L11 PtCu (R-3m), at 6 GPa by HSE06 -> calculated VBM–CBM gap 0.0 eV
CsKBr2 (R-3m) by DD-RSH-CAM+SOC -> calculated VBM–CBM gap 7.4 eV
Ge2Sn4SiC (Amm2), +0.8% uniaxial strain along [100] by HSE06 -> calculated VBM–CBM gap 0.0 eV
HfSn2 (Cmcm), -1.5% biaxial strain in the (001) plane by HSE06 -> calculated VBM–CBM gap 0.0 eV
sulfur dioxide (SO2) (Aea2), at 1 GPa by HSE06+D3 -> calculated VBM–CBM gap 4.3 eV
Ba2SrNb2O8 (R-3m), on the lattice of Ba2SrV2O8 by HSE06 -> calculated VBM–CBM gap 6.2 eV
Ba2ZnCu (P4/mmm) by HSE06 -> calculated VBM–CBM gap 0.0 eV
Al2BN2P (Imm2), on the lattice of Ga2BN2P by HSE12s -> calculated VBM–CBM gap 1.9 eV
lithium sulfide (Li2S) (Pnma), -0.5% biaxial strain in the (100) plane by PBEsol -> calculated VBM–CBM gap 3.8 eV
PbZnS2 (Pmn21), at 1 GPa by GLLB-SC -> calculated VBM–CBM gap 1.0 eV
YLu3S8 (P1) by r2SCAN -> calculated VBM–CBM gap 2.2 eV
Zr2Co2Ag (Immm), -0.75% biaxial strain in the (001) plane by PBEsol -> calculated VBM–CBM gap 0.0 eV
ZrSnSSe3 (P3m1), at 2 GPa by RS-DDH -> calculated VBM–CBM gap 1.0 eV
Mo2CSi (Imm2) by HSE03 -> calculated VBM–CBM gap 0.0 eV
iodyl fluoride (IO2F) (Cc), +3% biaxial strain in the (010) plane by GW (G0W0 from r2SCAN) -> calculated VBM–CBM gap 4.0 eV
CsNaMoCl6 (P312), -2.4% biaxial strain in the (0001) plane by r2SCAN+rVV10 -> calculated VBM–CBM gap 0.2 eV
Hf2PtSe6 (P-3m1) by HSE06+D3(BJ) -> calculated VBM–CBM gap 0.3 eV
MgLaCu2Zn2 (P-3m1), on the lattice of MgLaAu2Zn2 by HSE06 -> calculated VBM–CBM gap 0.0 eV
InAlPAs (Pmm2), -0.75% uniaxial strain along [001] by M05 -> calculated VBM–CBM gap 2.5 eV
ferroelectric lithium niobate (R3c) by TPSS -> calculated VBM–CBM gap 3.8 eV; vs measured: optical gap 3.7 eV (single crystal)
Ag2ScBO4 (I-4) by vdW-DF3-opt2 -> calculated VBM–CBM gap 0.9 eV
K2AsBr5 (C2), on the lattice of K2SbBr5 by LDA -> calculated VBM–CBM gap 2.2 eV
rubidium hydrosulfide (RbHS) (P2_1/m) by HSE06 -> calculated VBM–CBM gap 4.2 eV
BaMn2Sb2 (I4/mmm), +1% uniaxial strain along [100] by MS-B86bl (remark: not the ground state) -> calculated VBM–CBM gap 0.0 eV; vs measured: unstrained BaMn2Sb2 (tetragonal ThCr2Si2-type, I4/mmm): band gap 0.41 eV (four-probe electrical resistivity)
Ga4In2N4SbP (Cm) by HSE06 -> calculated VBM–CBM gap 0.0 eV
AgAl5 (C2/m) by r2SCAN+rVV10 -> calculated VBM–CBM gap 0.0 eV
HfCuZn (P-6m2) by LDA -> calculated VBM–CBM gap 0.0 eV
Ga2SiTe (I-42d), +1% uniaxial strain along [001] by PBEsol -> calculated VBM–CBM gap 0.7 eV
Ag2Ga2SSe3 (C2), -0.8% biaxial strain in the (001) plane by DD-r2SCANH -> calculated VBM–CBM gap 1.8 eV
BaSrMgB2S6 (Cm), +2% biaxial strain in the (100) plane, other dimensions held by r2SCANh -> calculated VBM–CBM gap 2.7 eV
TiGe3 (I4/mmm) by rev-vdW-DF2 -> calculated VBM–CBM gap 0.0 eV
gallium(III) sulfide (Ga2S3) (Imm2) by PBEsol (remark: doubtful: two programs disagree under PBEsol) -> calculated VBM–CBM gap 1.4 eV; vs measured: Ga2S3 (Cc): band gap 2.8 eV